Calculated properties

When CrCsCl$_{3}$ in C2/c, monoclinic is calculated with r2SCAN+U+rVV10, the magnetization M is 0.00 μB/atom. In the lab, Co3Y (R-3m) shows a net moment of 0.45 μB/atom (by vibrating-sample magnetometry, on a powder). When Co$_{3}$Y in R$\bar{3}$m, rhombohedral is calculated with r²SCAN, the magnetization M is 1.01 μB/atom.